HfSe2 [P63/mmc], sheet, 4 layers
functional: PBE+D3(BJ)
ionization potential: 5.75 eV

(110) gallium phosphide surface, 13.5-Å-thick slab
functional: DFT-PBEsol
ionization potential: 5.29 eV
measured: ionisation energy 6.01 eV ((110) face)

(010) orthorhombic Sr₃As₄ surface [Fdd2], 13.3-Å-thick slab
functional: DFT-r2SCAN
ionization potential: 3.48 eV

(101̄0) wurtzite mercury selenide surface, 15.1-Å-thick slab
functional: DFT-PBEsol
ionization potential: 5.25 eV
measured: HgSe (F-43m): ionisation energy 5.8 eV (photoelectric threshold)